SevenNet-0 (machine-learned potential) run on h-boron nitride (space group P6₃/mmc) (remark: doubtful: it includes the strain energy of another functional's geometry) finished: energy relative to the P-6m2 structure = 1.15 meV/atom
LDA run on Co₃PdTe₄ (space group P2/m) (remark: doubtful) finished: density of states within about 0.2 eV of the Fermi level = 0.953 states/eV per atom
PBE+U run on Na₅NiO₄ (space group Pmn2₁) finished: lattice constant a = 7.518 Å, lattice constant b = 6.295 Å, lattice constant c = 5.991 Å
LDA run on magnesium peroxide (space group Pa3̄) finished: volume = 9.1 Å³/atom
PBE+U run on Ca₇CoPb₂O₁₂ (space group C2) finished: volume = 14.7 Å³/atom
PBE+U run on Na3MgCo2F9 (space group P4/mmm) finished: net moment = 0.00 μB/atom
SevenNet-l3i5+D3(BJ) (machine-learned potential) run on Ca₂TiSiO₆ (space group P4/mmm), uniaxial [110] strain of +0.5% finished: energy relative to the unstrained cell = 0.237 meV/atom, uniaxial stress, positive in tension = 1.451 GPa
PBE+D4 run on Sr₂SeSO₂ (space group Cc) finished: mean electron mass = 0.73 m_e
PET-OMAD-S (machine-learned potential) run on Hg2SSe (space group P3m1) (remark: without LO-TO splitting) finished: top optical phonon = 242 cm-1
MACE-MPA-0 (machine-learned potential) run on Ge5S2Se3 (space group C2/m) finished: shear modulus (Hill average) = 32.33 GPa, Young's modulus (Hill average) = 82.98 GPa, Poisson's ratio (Hill average) = 0.283, longitudinal speed of sound in a polycrystal = 4.589 km/s, transverse speed of sound in a polycrystal = 2.523 km/s, elastic Debye temperature = 300.1 K
PBE run on tin monoxide (space group R3̄m), lattice fixed to that of NiO finished: mean distance to the nearest neighbour = 2.096 Å, mean distance from the Sn site to its 6 nearest neighbours = 2.096 Å
PBEsol run on TaCo3 (space group R-3m), +2.4% biaxial strain in the (0001) plane finished: strain normal to the (0001) plane = -1.528 %
PET-OMat-S (machine-learned potential) run on Ge₂N₂O (space group Cmc2₁), uniaxial [010] strain of +1% finished: volume = 14.4 Å³/atom; vs expt.: unstrained Ge2N2O (Cmc21): volume 13.68 Å³/atom (diffraction)
r2SCAN run on YTaO4 (space group P-4m2) (remark: doubtful: it includes the strain energy of another functional's geometry) finished: energy of formation = -3.36 eV/atom; vs expt.: YTaO4 (M' monoclinic, P2/c): formation enthalpy -2067 kJ/mol (powder, 298 K, oxide melt solution calorimetry with literature oxide enthalpies)
LDA run on MoTeO₆ (space group Pmn2₁) (remark: doubtful: the average over energy may be far from the value at the Fermi level itself, and can even change the other way) finished: density of states within about 0.4 eV of the Fermi level = 0.177 states/eV per atom
PBE+D3(BJ) run on aluminum nitride, +1.6% biaxial strain parallel to (101̄0), zero out-of-plane strain finished: static permittivity = 8.8; vs expt.: unstrained AlN (2H, P63mc): static permittivity 8.5
PBE run on Al3AsSb2 (space group Imm2), -2% biaxial strain in the (001) plane finished: lowest optical phonon at the zone centre (negative if imaginary) = 62.88 cm⁻¹
LDA run on wurtzite CdTe (space group P63mc) finished: volume = 32.6 Å³/atom; vs expt.: CdTe (F-43m): volume 34.01 Å³/atom (diffraction)
LDA run on ZrIrSi₂ (space group Pmc2₁) finished: volume = 15.6 Å³/atom
PBE run on ε-Hf₃N₂, uniaxial [0001] strain of -1% finished: volume = 13.9 Å³/atom
LDA run on MoReS4, sheet, +1.5% biaxial strain in its plane finished: work function = 4.69 eV
PBE run on OsSnO (space group Pmn2₁) (remark: doubtful: it relaxed to a cell whose proportions differ from the given one's by over 8%) finished: energy of formation = -0.15 eV/atom
LDA run on Ba₃Al₂Si₂ (space group Immm), under biaxial strain of +0.5% in the (001) plane finished: density of states within about 0.2 eV of the Fermi level = 0.475 states/eV per atom
PBE run on K₃Ta₂NbSe₉ (space group P4/mmm) finished: density of states within about 0.4 eV of the Fermi level = 0.407 states/eV per atom